Computed values

Task: estimate the PET-MAD-S 1.6 (machine-learned potential) result for a (110) slab of double perovskite Cs<sub>2</sub>AgInF<sub>6</sub> (6.4 Å thick layer).
Answer: E<sub>surf</sub> 0.39 J m⁻²

Task: estimate the r2SCAN+D3(BJ) result for a neutral vacancy on the sulfur sublattice (V<sub>S</sub>) in Hf<sub>3</sub>SSe<sub>5</sub> (space group No. 156) (36 atoms per supercell).
Answer: mean outward displacement of first-shell atoms from the defect site 0.079 Å and largest displacement of a host atom 0.080 Å

Task: estimate the CHGNet 0.3.0 (machine-learned potential) result for the (11-20) surface of L11 CoPt (space group R-3m) (8.0 Å film).
Answer: E<sub>surf</sub> 1.31 J m⁻²

Task: estimate the PBE+D3(BJ) result for brucite H<sub>2</sub>MgO<sub>2</sub>.
Answer: mean atomic volume 7.9 A^3/atom
As measured, H2MgO2 (P-3m1) has a volume of 8.20 Å³/atom (diffraction).

Task: estimate the r2SCAN result for a (11-20) slab of Pb<sub>4</sub>SnTe<sub>5</sub> (space group No. 166) (6.8 Å thick layer) (remark: doubtful).
Answer: work function Φ 4.29 eV

Q: What does LAK give for Au<sub>2</sub>AgSn<sub>3</sub> (space group No. 187)?
A: The N(E) within ~0.4 eV of E<sub>F</sub> is 0.323 states/eV per atom.

Task: estimate the r2SCAN result for YSc5In2N8 (space group R3m).
Answer: unit-cell parameter a 3.258 Å and lattice parameter c 63.12 Å

Q: What does LDA give for a (010) slab of SnSi<sub>2</sub>Ge<sub>3</sub> (space group No. 44) (12.1 Å thick hydrogen-passivated film)?
A: The E<sub>vac</sub> − E<sub>VBM</sub> is 4.04 eV.

Q: What does PBE give for a (0001) slab of C40 TaSi<sub>2</sub> (space group No. 181) (4.4 Å thick layer)?
A: The N(E) within ~0.2 eV of E<sub>F</sub> is 0.598 states/eV per atom.

Q: What does BLYP give for a tungsten substitutional on zirconium (W<sub>Zr</sub>) in Zr<sub>3</sub>Ti<sub>2</sub>Si<sub>3</sub> (space group No. 193) (1 out of 12)?
A: The N(E) within ~0.4 eV of E<sub>F</sub> is 0.658 states/eV per atom.

Q: What does PBE give for neutral antisite hafnium on the tantalum sublattice (Hf<sub>Ta</sub>) in HfTa<sub>3</sub>C<sub>4</sub> (space group No. 221) (32-atom cell, chemical potentials of the pure elements)?
A: The defect formation energy is -0.83 eV.

Q: What does HSE06@PBE give for Rb<sub>3</sub>InS<sub>3</sub> (space group No. 12)?
A: The theoretical widest DOS gap near the Fermi level E<sub>F</sub> is 3.416 eV and the theoretical energy separation between the highest filled and lowest empty states is 3.416 eV.

Task: estimate the MACE-MPA-0 (machine-learned potential) result for LiCuIn<sub>4</sub> (space group No. 97).
Answer: incompressibility 42 GPa

Q: What does PBE give for the (100) surface of Si2C (space group Imm2) (6.5 Å film)?
A: The E<sub>vac</sub> − E<sub>VBM</sub> is 5.18 eV.

Task: estimate the PBEsol result for the (100) surface of InGaAl₃As₅ (space group Imm2, no. 44) (film thickness 8.1 Å).
Answer: E<sub>vac</sub> − E<sub>VBM</sub> 5.06 eV

Task: estimate the AM05 result for MgZnSiO<sub>4</sub> (space group No. 74).
Answer: electron effective mass m* 0.32 m₀

Q: What does PBEsol give for a neutral N interstitial in TaNbCN (space group P3m1) (36-atom cell, from the pure elements)?
A: The defect formation energy is 1.42 eV.

Q: What does HSE06@PBE give for NaS<sub>2</sub> (space group No. 122)?
A: The theoretical widest DOS gap near the Fermi level E<sub>F</sub> is 3.031 eV and the theoretical energy separation between the highest filled and lowest empty states is 3.031 eV.

Q: What does PBE give for a (110) slab of B2 CoFe (5.9 Å thick layer)?
A: The magnetization M is 2.21 μB/atom.

Q: What does LDA give for a (101) slab of SrFe<sub>2</sub>As<sub>2</sub> (space group No. 139) (3.8 Å thick layer) (remark: doubtful)?
A: The E<sub>vac</sub> − E<sub>VBM</sub> is 4.63 eV.

Q: What does PBE give for an isolated sheet of Zr<sub>2</sub>Se<sub>3</sub>Te (space group No. 8) (2-layer) (remark: doubtful)?
A: The N(E) within ~0.2 eV of E<sub>F</sub> is 0.137 states/eV per atom.

Task: estimate the HSE06 result for an isolated sheet of orthorhombic SnSe (space group No. 62) (2-layer).
Answer: electron affinity χ 3.37 eV
Experiment gives SnSe (orthorhombic (GeS-type, Pnma)) an electron affinity of 4.03 eV ((100) face, photoemission plus optical absorption).

Task: estimate the WC result for a neutral vacancy on the tin sublattice (V<sub>Sn</sub>) in SnSiO<sub>4</sub> (space group No. 65) (24 atoms per supercell) (remark: doubtful: the moment doesn't fit the electron count, so bands are partly filled on this k-mesh).
Answer: theoretical widest DOS gap near the Fermi level E<sub>F</sub> 1.728 eV and theoretical energy separation between the highest filled and lowest empty states 0.000 eV

Task: estimate the r2SCAN result for a manganese substitutional on nickel (Mn<sub>Ni</sub>) in KNi<sub>2</sub>Se<sub>2</sub> (space group No. 139) (1 out of 10).
Answer: N(E) within ~0.4 eV of E<sub>F</sub> 0.656 states/eV per atom, spin polarisation near the Fermi level -27.11 %, total magnetic moment per cell 14.35 Bohr magnetons and maximum local spin moment 3.924 Bohr magnetons

Task: estimate the PBEsol result for a (100) slab of InGaTe<sub>5</sub> (space group No. 82) (11.9 Å thick layer).
Answer: theoretical band gap E<sub>g</sub> 0.97 eV

Q: What does r2SCAN give for an antimony substitutional on tellurium (Sb<sub>Te</sub>) in HfZrSe<sub>3</sub>Te (space group No. 156) (1 out of 4) (remark: doubtful: it includes the strain energy of another functional's geometry)?
A: The ΔE<sub>sub</sub> is 1.61 eV.

Task: estimate the SevenNet-0+D3(BJ) (machine-learned potential) result for B<sub>2</sub>PN (space group No. 8).
Answer: E<sub>f</sub> -0.37 eV/atom

Task: estimate the PET-MAD-S 1.6 (machine-learned potential) result for a (100) slab of NbWO<sub>4</sub> (space group No. 65) (7.0 Å thick layer).
Answer: E<sub>surf</sub> 1.82 J m⁻²

Q: What does r2SCAN+D3(BJ) give for a sheet of HfTiSe2Te2 (space group Pm) (2 layers) (remark: doubtful)?
A: The work function Φ is 5.03 eV.

Task: estimate the PBE+D3(BJ) result for an isolated sheet of SrH<sub>4</sub>O<sub>3</sub> (space group No. 26) (1 monolayer).
Answer: vertical distance between the top and bottom atoms 6.623 Å, unit-cell parameter a 3.594 Å and lattice parameter b 6.777 Å

Q: What does PBE+D3(BJ) give for Ge<sub>2</sub>SiC (space group No. 160) (remark: doubtful: it includes the strain energy of another functional's geometry)?
A: The E<sub>f</sub> is 0.53 eV/atom.

Q: What does r2SCAN give for S substituting for I in a sheet of ZnI2 (1 in 24)?
A: The electron affinity χ is 5.55 eV.